{"formula": "CaMgV4O10", "sg": "Amm2", "xc": "r2SCAN", "volume [Å³/atom]": 13.4}
{"formula": "Ba2Au6Ge3", "sg": "#189", "xc": "PET-OMAD-S (machine-learned potential)", "volume [Å³/atom]": 22.3}
{"formula": "Al8C2S5O3", "sg": "#1", "xc": "r2SCAN", "volume [Å³/atom]": 16.2}
{"formula": "W2Mo8AlNi", "sg": "#2", "xc": "HISS", "volume [Å³/atom]": 15.0}
{"formula": "HfCuZn", "sg": "#189", "xc": "r2SCAN", "volume [Å³/atom]": 15.6}
{"formula": "Pt8Ag", "sg": "#162", "xc": "PBEsol", "volume [Å³/atom]": 15.1}
{"formula": "SnZrS3", "sg": "#62", "xc": "HSE06", "volume [Å³/atom]": 25.3, "expt.": "volume 23.63 Å³/atom (295 K, diffraction)"}
{"formula": "ZnSe", "sg": "Cmc21", "xc": "PBEsol", "volume [Å³/atom]": 22.4, "expt.": "ZnSe (F-43m): volume 22.76 Å³/atom (diffraction)"}
{"formula": "NbPt7", "sg": "#69", "xc": "PET-MAD-S 1.6 (machine-learned potential)", "volume [Å³/atom]": 15.5}
{"formula": "Co6BSnPb", "sg": "#216", "xc": "BEEF-vdW", "volume [Å³/atom]": 12.5}
{"formula": "Ti4Co3IrGe4", "sg": "#6", "xc": "PET-OMat-S (machine-learned potential)", "volume [Å³/atom]": 14.3}
{"formula": "Sc3Ti5N8", "sg": "#166", "xc": "SevenNet-0 (machine-learned potential)", "volume [Å³/atom]": 10.3}
{"formula": "Ag7Cu2", "sg": "#12", "xc": "PBEsol", "volume [Å³/atom]": 15.5}
{"formula": "Si3C2Ge", "sg": "#31", "xc": "r2SCAN", "volume [Å³/atom]": 12.8}
{"formula": "tetragonal BaO2", "xc": "PBEsol", "volume [Å³/atom]": 16.0, "expt.": "volume 16.52 Å³/atom (diffraction)"}
{"formula": "Ti6GeSi2", "sg": "#189", "xc": "r2SCAN", "volume [Å³/atom]": 15.9}
{"formula": "Hf3NbO", "sg": "#166", "xc": "SevenNet-l3i5 (machine-learned potential)", "volume [Å³/atom]": 17.3}
{"formula": "Fe3Pd4Co", "sg": "#139", "xc": "EAM (force field)", "volume [Å³/atom]": 13.3}
{"formula": "HfTa3Si2", "sg": "Fmm2", "xc": "PBEsol", "volume [Å³/atom]": 16.3}
{"formula": "Mg2PbSiP4", "sg": "#82", "xc": "r2SCAN", "volume [Å³/atom]": 23.5}
{"formula": "CaRh2GaGe", "sg": "#129", "xc": "PET-OMAD-S (machine-learned potential)", "volume [Å³/atom]": 17.5}
{"formula": "PtAgBi2", "sg": "#164", "xc": "PBEsol", "volume [Å³/atom]": 23.8}
{"formula": "BeHg4Te5", "sg": "#82", "xc": "PBEsol", "volume [Å³/atom]": 31.5}
{"formula": "MgZnSSe", "sg": "Cm", "xc": "PBEsol", "volume [Å³/atom]": 22.5}